Calculated properties

With r²SCAN, we obtain for Ag6Se2ClF [R3] a volume of 20.1 Å³/atom.
Calculations on KCrSe2 [R3m] with r²SCAN yield a magnetization of 0.37 T. In the lab, KCrSe2 (R-3m) shows a saturation moment per atom of 0.6825 μB (in a saturating field, 2 K, vibrating-sample magnetometry).
Calculations on BaMg3Pt2 [C2/m] with r²SCAN yield a DOS at E_F with SOC of 0.41 per eV per atom.
Calculations on CsTlHgCl4 [P21/m] with r2SCAN+rVV10 yield a volume of 31.0 Å³/atom.